crystal & symmetry & case & observed & functional & remark & result \\
\hline
Cr3Si-type V$_{3}$Pt & - & - & band gap = 0 eV (A15, a metal, no gap) & HSE & - & calculated band gap E$_{g}$ 0.00 eV \\
VWGe4 & C2/m & -2.4% biaxial strain in the (100) plane & - & r²SCAN & - & lattice parameter a 8.881 Å; unit-cell edge length b 3.216 Å; cell parameter along the c axis 6.417 Å; mass density 10.21 g cm⁻³; nearest-neighbor distance averaged over all atoms 2.618 Å; minimum distance from V to its nearest neighbors 2.607 Å \\
zinc tin diarsenide & #40 & - & - & GGA-PBEsol & - & relative energy vs. I$\bar{4}$2d ordering 16.63 meV atom⁻¹ \\
Zn3SnHg2S6 & P1 & -2.4% uniaxial strain along [100] & - & DFT-LDA & - & calculated smallest direct gap 1.220 eV \\
C$_{14}$H$_{16}$N$_{2}$O$_{6}$ & #2 & under 2 GPa & - & HSE06+D3(BJ) & - & calculated smallest direct gap 2.606 eV \\
CoAg$_{3}$C$_{6}$N$_{6}$ & #162 & - & - & GGA-PBEsol & doubtful: two programs disagree under PBEsol & volume 17.4 Å³/atom \\
Hf2Zr6ON & Fm-3m & +1% uniaxial strain along [110], other dimensions held & - & GGA-PBEsol & - & calculated band gap E$_{g}$ 0.00 eV \\
calcium magnesium copper phosphide (CaMgCu$_{2}$P$_{2}$) & #164 & - & - & WC & - & average DOS within approximately ±0.2 eV of the Fermi level 0.089 states/eV per atom \\
titanium nickel sulfide (Ti$_{3}$NiS$_{6}$) & #148 & +3% [1$\bar{1}$00] uniaxial strain & unstrained Ti3NiS6 (R-3): volume = 16.95 Å³/atom (diffraction) & GGA-PBEsol & - & volume 16.3 Å³/atom \\
intermetallic Ta$_{4}$V$_{3}$ & #191 & - & - & HSE & without LO-TO splitting & ω$_{max}$(Γ) 292 cm⁻¹ \\
Co3Ga2SnGe & C2/c & spins ferromagnetic & - & r²SCAN & - & volume 14.0 Å³/atom \\
intermetallic V$_{4}$WIn$_{3}$ & #123 & - & - & r²SCAN & doubtful & net magnetic moment μ 0.48 Bohr magnetons per atom \\
magnesium cadmium mercury telluride (MgCdHgTe$_{3}$) & #20 & - & - & PET-MAD-S 1.6+D3(BJ) (machine-learned potential) & - & volume 34.1 Å³/atom \\
Y$_{3}$Sc$_{2}$SiTe$_{5}$ & #12 & (010) plane strained biaxially by +0.8% & - & r2SCAN+D3(BJ) & - & average DOS within approximately ±0.4 eV of the Fermi level 0.300 states/eV per atom; strain energy 1.661 meV atom⁻¹; average of the two in-plane principal stresses (tension taken as positive) 1.094 GPa \\
PdSnBiSb & Pm & on the lattice of NiSnBiSb & - & DFT-LDA & - & average DOS within approximately ±0.2 eV of the Fermi level 0.464 states/eV per atom \\
zirconium rhenium aluminum silicide (Zr$_{3}$ReAl$_{3}$Si$_{2}$) & #189 & +3% uniaxial deformation along [0001], cell otherwise fixed & - & r²SCAN & - & average DOS within approximately ±0.2 eV of the Fermi level 0.511 states/eV per atom; strain energy 11.72 meV atom⁻¹; uniaxial tensile stress (negative in compression) 7.098 GPa \\
C$_{8}$H$_{10}$N$_{2}$O$_{6}$ & #1 & - & - & mBJ & - & calculated smallest direct gap 4.165 eV \\
Al$_{2}$SeS & #187 & - & - & PET-OMAD-S+D3(BJ) (machine-learned potential) & - & ΔH$_{f}$ -0.74 eV atom⁻¹ \\
gamma-lead tetragermanate & - & - & - & HSE12s & - & θ$_{D}$ from the mean sound velocity 427.4 K \\
carbon dioxide & #136 & under 0.5 GPa & - & PBEsol+D3(BJ) & doubtful & harmonic mean of the directional hole effective masses 3.102 m_e \\
tetragonal FeGe$_{2}$MnZr & I-4m2, tetragonal & +3% biaxial strain in the (110) plane, other dimensions held & - & GGA-PBEsol & - & average DOS within approximately ±0.2 eV of the Fermi level 0.720 states/eV per atom; near-E$_{F}$ spin polarization -14.58 %; maximum site-projected spin moment 2.478 Bohr magnetons; average of the two in-plane principal stresses (tension taken as positive) 9.522 GPa \\
C6H11NO2 & Pna21 & at 4 GPa & - & r2SCAN+D3(BJ) & - & volume 6.8 Å³/atom \\
Rb2MgCdF6 & Fm-3m & - & - & HSE & - & lattice parameter a 8.510 Å; mass density 4.544 g cm⁻³; nearest-neighbor distance averaged over all atoms 2.233 Å; minimum distance from Rb to its nearest neighbors 3.011 Å; maximum first-shell Rb–neighbour separation r$_{max}$ 3.011 Å \\
rhodium tin sulfide (RhSnS) & #14 & - & - & r²SCAN & - & onset energy of strong light absorption (abs. coeff. 10/μm) 0.971 eV; reflectance at 589 nm 47.85 %; n at 589 nm 4.486; absorption index k at 589 nm 2.077; n at 193 nm 1.511; absorption index k at 193 nm 1.969 \\